{"compound": "SbIn3S4Te2", "space_group": "Cm", "system": "+1.6% uniaxial strain along [001]", "method": "DFT-r2SCAN", "volume [Å³/atom]": 33.1}
{"compound": "YPd2Al intermetallic", "space_group": "P63/mmc", "method": "DFT-PBEsol", "volume [Å³/atom]": 18.3}
{"compound": "HfTa", "space_group": "Pm-3m", "system": "-1.5% biaxial strain in the (001) plane", "method": "HSEsol", "volume [Å³/atom]": 19.6}
{"compound": "magnesium rhodium copper oxide (Mg2RhCuO6)", "space_group": "R3", "system": "+1% uniaxial strain along [11-20]", "method": "SevenNet-l3i5 (machine-learned potential)", "volume [Å³/atom]": 10.4}
{"compound": "lutetium copper oxide (LuCu2O4)", "space_group": "I41/a", "system": "-2% uniaxial strain along [001]", "method": "DFT-PBEsol", "volume [Å³/atom]": 10.4}
{"compound": "FrRb2TaTe4", "space_group": "I-42m", "system": "I222 order", "method": "DFT-PBEsol", "volume [Å³/atom]": 43.7}
{"compound": "Pd5Cu4 intermetallic", "space_group": "I4/mmm", "system": "+2% biaxial strain in the (100) plane", "method": "DFT-HSE06", "volume [Å³/atom]": 14.1}
{"compound": "manganese cobalt sulfide (MnCoS2)", "space_group": "P-4m2", "method": "rev-vdW-DF2", "volume [Å³/atom]": 16.1}
{"compound": "zirconium indium germanide (Zr2InGe)", "space_group": "P4/mmm", "method": "DFT-PBEsol", "volume [Å³/atom]": 19.8}
{"compound": "MgZn4SSe4", "space_group": "I-4m2", "method": "DFT-PBEsol", "volume [Å³/atom]": 22.4}
{"compound": "hexagonal hafnium diboride", "system": "+2% uniaxial strain along [0001]", "method": "TPSS", "volume [Å³/atom]": 9.9, "experiment": "unstrained HfB2 (P6/mmm): volume = 9.90 Å³/atom (diffraction)"}
{"compound": "In2B3N3P2", "space_group": "I-4m2", "method": "PET-OMat-S (machine-learned potential)", "volume [Å³/atom]": 13.5}
{"compound": "manganese nickel molybdenum oxide (Mn2NiMoO6)", "space_group": "R3", "method": "SevenNet-l3i5 (machine-learned potential)", "volume [Å³/atom]": 11.4}
{"compound": "Ti5CuNi2 intermetallic", "space_group": "P4/mmm", "method": "r2SCAN+rVV10", "volume [Å³/atom]": 14.1}
{"compound": "PuZn2", "space_group": "Fd-3m", "method": "mBEEF", "volume [Å³/atom]": 18.7, "experiment": "volume = 19.47 Å³/atom (diffraction)"}
{"compound": "NbTa2Ge3C6", "space_group": "P3m1", "method": "DFT-HSE06", "volume [Å³/atom]": 13.1}